Calculated properties

Within r²SCAN+rVV10, an AgMgGaSe3(010) slab (space group #8) is found to have an ionization potential of 5.9 eV. a Ge3Se4Br4(110) slab (space group #111) was studied in r²SCAN+rVV10, where its ionization potential equals 6.1 eV. a LiCaBiMoO6(110) slab (space group #33) was studied in r2SCAN, where its ionization potential equals 6.0 eV. Within r²SCAN+U+rVV10, a nickel(II) nitrate(1-10) slab (space group #2) is found to have an ionization potential of 7.8 eV. Within r²SCAN+U, the (010) surface of CuTa2O6 (space group Immm) is found to have an ionization potential of 7.4 eV. Within r²SCAN+rVV10, a KYS2(10-14) slab (space group #166) is found to have an ionization potential of 5.0 eV. Within r2SCAN, a Ti2Co2SnTe(110) slab (space group #122) (no spin) is found to have an ionization potential of 4.3 eV. a Cu2Sc2O5(110) slab (space group #33) was studied in r²SCAN+U, where its ionization potential equals 4.9 eV. Within r2SCAN, a Cd23PtSe24(10-1) slab (space group #2) is found to have an ionization potential of 5.6 eV. a zinc orthovanadate(130) slab (space group #64) was studied in r2SCAN, where its ionization potential equals 7.9 eV. an α-iron(III) oxide(01-12) slab was studied in r²SCAN+U+rVV10, where its ionization potential equals 6.1 eV. Experiment gives Fe2O3 (hematite (alpha, corundum type), R-3c) an ionisation energy of 6.6 eV (film, photoelectron spectroscopy). Within r²SCAN+rVV10, a MgAlAsTe(010) slab (space group #29) is found to have an ionization potential of 5.5 eV. an Y4O4NF(0001) slab (space group #164) was studied in r²SCAN+rVV10, where its ionization potential equals 3.9 eV. a rock salt strontium oxide(100) slab (space group #225) was studied in r²SCAN+rVV10, where its ionization potential equals 3.8 eV. Within r2SCAN, a (100) slab of ringwoodite (magnesium orthosilicate) is found to have an ionization potential of 7.8 eV. The (211) surface of Hg2Ta2O7 (space group Fd-3m) was studied in r2SCAN, where its ionization potential equals 7.5 eV. Within r²SCAN+U, a CuCoO2(101) slab (space group #131) is found to have an ionization potential of 5.7 eV. Within r2SCAN, the (010) surface of MgSi2O5 (space group P2/c) is found to have an ionization potential of 7.6 eV. a LGSe(010) slab (space group #26) was studied in r²SCAN+rVV10, where its ionization potential equals 5.5 eV. a Sr3GeN3(12-32) slab (space group #148) was studied in r2SCAN, where its ionization potential equals 2.4 eV. Within r2SCAN, the (1-10) surface of Zr3O3N2 (space group P-1) is found to have an ionization potential of 5.6 eV. The (001) surface of Zr6SiBr8Cl4 (space group P-1) was studied in r2SCAN, where its ionization potential equals 3.7 eV. a Li3YSb2(0001) slab (space group #164) was studied in r²SCAN+rVV10, where its ionization potential equals 3.2 eV. The (100) surface of Na2BeSiSe4 (space group I-4) was studied in r2SCAN, where its ionization potential equals 6.2 eV.